At the r²SCAN+rVV10 level, Sn2ClF7 in P-4m2 shows a magnetization M of 0.00 Bohr magnetons per atom. At the r2SCAN level, Na4CoO4 in P-1 shows a magnetization M of 0.00 Bohr magnetons per atom. According to PBEsol+DMFT at 600 K with a fixed double counting, paramagnetic, TiMn6Ge6 in P6/mmm (double counting: fixed, kelvin: 600) has a DMFT bandgap Eg in the PM phase of 0.0 eV, a largest screened local moment along one axis from paramagnetic DMFT of 1.9 μ_B and a maximum instantaneous local moment along a single axis (DMFT) of 2.57 μ_B. According to r2SCAN, Na2CoO3 in Cmcm has a magnetization M of 0.00 Bohr magnetons per atom. Experimentally, Ti3Cu4 (I4/mmm) has an ordered moment of 0.17 μB (single crystal, for Ti, 5 K, single-crystal neutron diffraction). According to r2SCAN, Ti3Cu4 in I4/mmm (remark: the magnetic order is undecided) has a largest atomic magnetic moment of 0.38 μ_B, a spontaneous magnetization of 0.00 T, an unsigned degree of spin polarisation at EF of 0.0 % and an energy gain of the FM state over the most stable alternative spin configuration of -2 meV per magnetic atom. In experiments on NaVO3 (Cc), the volume is 13.74 Å³/atom (diffraction). According to r²SCAN+rVV10, α-NaVO3 in C2/c has a mean atomic volume of 13.4 Å³/atom. According to r2SCAN, MgCoNi in Cmcm has a mean atomic volume of 13.1 Å³/atom. At the r2SCAN level, Cs2AgBiI6 double perovskite shows a mean atomic volume of 44.8 Å³/atom. At the r2SCAN level, Y2Rh3Si2 in Pbam shows a magnetization M of 0.00 Bohr magnetons per atom. At the PBE level, Gd2MnCl in P63/mmc shows a largest atomic magnetic moment of 7.14 μ_B, a spontaneous magnetization of 1.63 T, an unsigned degree of spin polarisation at EF of 34 % and an energy gain of the FM state over the most stable alternative spin configuration of -1 meV per magnetic atom. At the r²SCAN+rVV10 level, Cs2OsO4Cl2 in P-4 shows a heat of formation of -1.54 eV atom⁻¹. According to HSE06, SrLaNbVO6 in Pc has a largest atomic magnetic moment of 2.10 μ_B, a spontaneous magnetization of 0.00 T and an energy gain of the FM state over the most stable alternative spin configuration of -25 meV per magnetic atom. According to r2SCAN, CaFe2Si2 in I4/mmm has a magnetization M of 0.00 Bohr magnetons per atom. According to r²SCAN+U+rVV10, Mn(OH)Cl in P63mc has an E(lowest collinear) − E(spin spiral) of 0.4 meV per magnetic atom, a real-space periodicity of the spiral magnetic order of 5 Å, a canting angle from collinear alignment of the spin spiral's closest spins that rotate relative to each other of 60 ° and a twist rate of the spin spiral of 687 ° per nm. At the r²SCAN+U level, K3FeO4 in Pnma shows a ρ of 2.84 g/cm^3 and a decomposition energy (negative if stable) of 11 meV/atom. According to r²SCAN+rVV10, SnWO3 in P-1 has a heat of formation of -1.79 eV atom⁻¹. At the PBE level, CsCrF3 in P4/mbm shows a largest atomic magnetic moment of 2.97 μ_B, a spontaneous magnetization of 0.00 T and an energy gain of the FM state over the most stable alternative spin configuration of -18 meV per magnetic atom. According to r2SCAN, CrPdP in Pnma has a mean atomic volume of 14.1 Å³/atom. At the r2SCAN level, TlMo3S3 in P63/m shows a heat of formation of -0.68 eV atom⁻¹. At the r²SCAN+rVV10 level, PbYF5 in P21/m shows a magnetization M of 0.00 Bohr magnetons per atom. At the r²SCAN+U+rVV10 level, Mn(HCO3)2 in P21/c shows a heat of formation of -1.51 eV atom⁻¹. According to r²SCAN+D4, CdThBr6 in R-3 has a mean atomic volume of 33.0 Å³/atom. According to r²SCANh, CaZn2P2 in P-3m1 has a theoretical minimum direct energy gap of 1.96 eV and a ρ of 4.06 g/cm^3. According to r2SCAN, GdTl in P4/mmm has a heat of formation of -0.48 eV atom⁻¹.